Calculated properties

When AgAuBr4 [C2/c] is calculated with rev-vdW-DF2, the volume is 27.3 Å³/atom.

We ran r²SCAN+U on manganese(IV) oxyhydroxide (MnO(OH)2) [P-1, triclinic] and found that its largest atomic moment is 2.52 μB, its magnetisation is 0.00 T and its lead of parallel spins over the best other order is -1.4 meV per magnetic atom.

When CrH3 [R-3c] is calculated with r2SCAN meta-GGA, the theoretical least direct gap is 2.08 eV.

When ZrScP2 [R-3m, rhombohedral] is calculated with r2SCAN meta-GGA, the net magnetic moment is 0.00 μB/atom.

We ran r2SCAN meta-GGA on K2CoO2 [P212121] and found that its net magnetic moment is 0.00 μB/atom.

When Sr2CsCl5 [P4/mmm, tetragonal] is calculated with r²SCAN+rVV10, the volume is 43.2 Å³/atom.

When shandite-type Pb2Pd3Se2 is calculated with r2SCAN meta-GGA, the volume is 21.8 Å³/atom.

When BiEuLi [Pnma, orthorhombic] is calculated with r2SCAN meta-GGA, the volume is 27.7 Å³/atom.

When Lu3O3N [Cmcm] is calculated with r²SCAN+rVV10, the volume is 12.9 Å³/atom.

We ran r²SCAN+U on Mn3NaO6 [Cmcm, orthorhombic] and found that its density is 3.79 g/cm³ and its energy above competing phases is 16 meV/atom.

When MnK2Se2 [Ibam, orthorhombic] is calculated with DFT (PBE), the volume is 30.4 Å³/atom. When it is measured, the volume is 30.44 Å³/atom (diffraction).

We ran r2SCAN meta-GGA on GdCoGa [Pnma] and found that its formation energy is -0.35 eV/atom.

We ran r²SCAN+rVV10 on MoV2O6F4 [Fmm2, orthorhombic] and found that its density is 3.62 g/cm³, its energy above competing phases is 146 meV/atom, its cohesive energy is 5.25 eV/atom and its states at Fermi level is 0.23 per eV per atom.

When Tm2S3 [R-3c] is calculated with HSE06 hybrid DFT (remark: 4f levels left out), the theoretical band gap is 3.48 eV. In the lab, Tm2S3 (cubic) shows a band gap of 2.43 eV.

When CoNaRbO3 [C2/c, monoclinic] is calculated with r²SCAN+U, the volume is 14.1 Å³/atom.

When HgCaF4 [P4/mmm, tetragonal] is calculated with r2SCAN meta-GGA, the formation energy is -2.93 eV/atom.